formula	symmetry	system	method	remark	result	expt.
delafossite AgAlO2	R-3m	-	HSE06	-	computed smallest direct gap 4.191 eV	-
Ca4TeSeF4	Cmmm	(001) biaxial strain, ε = +2%	HSE06	-	computed smallest direct gap 3.113 eV; energy relative to the unstrained cell 4.646 meV/atom; mean in-plane stress, positive in tension 1.936 GPa	-
GeSe2	C222	-	HSE06+D3(BJ)	doubtful	computed smallest direct gap 1.165 eV	GeSe2 (P21/c): band gap 2.5 eV (crystalline)
B3NP2	Imm2	-	PBEsol0	-	computed smallest direct gap 2.643 eV	-
ordered Mg0.5Hg0.5S	R-3m	at p = 2 GPa	HSE06	-	computed smallest direct gap 3.044 eV	-
K2PtS2	Immm	+1% biaxial strain in the (010) plane	r2SCAN	-	computed smallest direct gap 2.134 eV	-
SrO	P63/mmc	-	DD-PBE0	-	computed smallest direct gap 5.471 eV	SrO (NaCl type, Fm-3m): smallest direct gap 5.79 eV (single crystal, 2 K, direct gap at X point)
CdIn2GeO6	R-3	with the lattice vectors of CdIn2SiO6	LDA	-	computed smallest direct gap 1.372 eV	-
Mg2Zn3CdS2Se4	P1	-4.5% biaxial (100) strain at constant perpendicular cell length	DD-RSH-CAM	-	computed smallest direct gap 3.732 eV	-
HfTiN2O	I4mm	-	HSE06	-	computed smallest direct gap 2.536 eV	-
zinc-blende MgS	-	-	LDA	-	computed smallest direct gap 3.367 eV	-
Li2PbF6	P-31m	-	HSE06	-	computed smallest direct gap 5.459 eV	-
SrZn2F6	P-31m	+2% axial strain along [1-100] at fixed cross-section	HSE06	-	computed smallest direct gap 7.272 eV	-
ordered In0.5Ga0.25Al0.25N	P3m1	-	HSE06	-	computed smallest direct gap 1.549 eV	-
ordered Zn0.75Cd0.25S	P-43m	-	DD-RSH-CAM	-	computed smallest direct gap 3.568 eV	Zn0.75Cd0.25S (alloy, P63mc): band gap 3.2 eV (film, optical absorption)
rhombohedral BiFeO3	R3c	(10-10) biaxial strain, ε = -2%	LDA	-	computed smallest direct gap 0.993 eV	-
Hf2N2O	I4/mmm	-	M06-2X	-	computed smallest direct gap 5.859 eV	-
Na3Li3TePo2	Imm2	uniaxial strain ε = +2.25% along [001]	PBEsol+D3(BJ)	-	computed smallest direct gap 1.904 eV	-
BAl4As4Sb	Imm2	-	HSE06	-	computed smallest direct gap 1.156 eV	-
Al2Se3	R-3m	-	TPSSh	-	computed smallest direct gap 1.887 eV	Al2Se3 (defect wurtzite, P63mc): band gap 3.1 eV (300 K)
KRbAl2Se4	Pm	on the lattice of KRbAl2S4	HSE06	-	computed smallest direct gap 4.067 eV	-
Al3NAs2	I-4m2	+4.5% biaxial strain in the (001) plane	revM11	-	computed smallest direct gap 6.239 eV	-
Mg2SnS3O	Cm	+5.4% shear strain between [001] and [010]	HSE06	-	computed smallest direct gap 1.333 eV; energy relative to the unstrained cell 4.115 meV/atom; shear stress 1.141 GPa	-
Ba2BeN2	I4/mmm	+0.75% uniaxial strain along [100]	HSE06	-	computed smallest direct gap 1.618 eV	-